compound, symmetry, system, method, remark, result, observed
Ga3PAs2, #44, -2.25% uniaxial deformation along [001], DFT-PBE, -, lattice parameter a 4.033 Å; cell parameter along the b axis 12.10 Å; unit-cell parameter c 5.534 Å; crystallographic density Dx 4.797 g/cm^3; average nearest-neighbour interatomic distance 2.414 Å; minimum first-shell coordination distance d_min of As 2.466 Å, -
Ni3S4, #227, +1.5% uniaxial deformation along [111], PET-OMat-S (machine-learned potential), -, ΔE vs. the undeformed cell 1.157 meV atom⁻¹; uniaxial stress σ (positive in tension) 1.831 GPa, -
TlInBi2, #123, -, PET-MAD-S 1.6 (machine-learned potential), -, ΔHf 0.1 eV atom⁻¹, -
B2 AlRu, -, -, DFT-r2SCAN, -, N(E) within ~0.2 eV of EF 0.772 states/eV per atom, -
B2 TiAl, Pm-3m, -, DFT-PBEsol, -, mean atomic volume 16 Å3/atom, -
K2Sn2Se5, #15, -, PET-OMat-S (machine-learned potential), -, mean atomic volume 32 Å3/atom, -
BiTe, #225, -, DFT-PBEsol, without LO-TO splitting, ω_max(Γ) 104 1/cm, "BiTe (P-3m1): highest zone-centre phonon = 128 cm⁻¹ (film, Raman at room temperature)"
In2GaAlN4, P21, -, GFN1-xTB (tight binding), without LO-TO splitting, ω_max(Γ) 492 1/cm, -
Li2TaPO6, #146, -, PET-OMat-S (machine-learned potential), without LO-TO splitting, ω_max(Γ) 904 1/cm, -
ZnTe, #180, -, DFT-HSE06, -, computed VBM–CBM gap 1.2 eV, ZnTe (F-43m): band gap = 2.26 eV (298 K)
CoCu, #25, -, LAK, doubtful: it includes the strain energy of another functional's geometry, ΔHf 0.2 eV atom⁻¹, -
MnFeB2, #11, ε_biax = +1% in the (001) plane, DFT-PBEsol, -, lattice parameter a 4.063 Å; cell parameter along the b axis 2.979 Å; unit-cell parameter c 5.287 Å; crystallographic density Dx 6.872 g/cm^3; average nearest-neighbour interatomic distance 1.968 Å; minimum first-shell coordination distance d_min of B 1.806 Å, -
SnSiS2Se2, -, sheet, DFT-PBEsol, doubtful, work function 5.6 eV, -
InGaPSb, #160, +2.25% uniaxial deformation along [0001], PBE+D3(BJ), -, N(E) within ~0.2 eV of EF 0.172 states/eV per atom; avg. Fermi velocity vF 3.945 10⁵ m/s, -
rock-salt VC, -, external pressure of 12 GPa, DFT (LDA), -, mean atomic volume 8 Å3/atom, VC (Fm-3m) at ambient pressure: volume = 9.14 Å³/atom (diffraction)
Ni3V2Sb4, #194, -, DFT-PBE, -, ΔHf -0.1 eV atom⁻¹, -
Ba2ZrTiO6, #225, "uniaxial ε_[001] = +3%, ε⊥ = 0", DFT (LDA), -, average nearest-neighbour interatomic distance 2.165 Å; minimum first-shell coordination distance d_min of Zr 2.084 Å; d_max from Zr to its first coordination shell 2.132 Å, -
Sr3Ni2O5, #71, ε_biax = +1.2% in the (100) plane, DFT-PBE, -, magnetic moment 0.1 μB per atom, -
MoReS4, #187, -, PBE+D3(BJ), -, lattice parameter a 3.136 Å; unit-cell parameter c 11.93 Å; crystallographic density Dx 6.704 g/cm^3; average nearest-neighbour interatomic distance 2.398 Å; minimum first-shell coordination distance d_min of Re 2.397 Å; d_max from Re to its first coordination shell 2.397 Å, -
InSb, -, -, LAK, without LO-TO splitting, ω_max(Γ) 170 1/cm, "highest zone-centre phonon = 180 cm⁻¹ (zinc blende, Raman spectroscopy)"
NiBN2, #187, -, DFT-PBE, doubtful, avg. Fermi velocity vF 3.678 10⁵ m/s, -
ordered AlAs0.875Sb0.125, #25, -, DFT-PBE, -, effective mass of electrons 0.25 m₀, -
PtPdGe2, #31, -, DFT-PBE, -, N(E) within ~0.2 eV of EF 0.276 states/eV per atom, -
TaSbSe5, #107, -, LAK, -, N(E) within ~0.2 eV of EF 0.422 states/eV per atom, -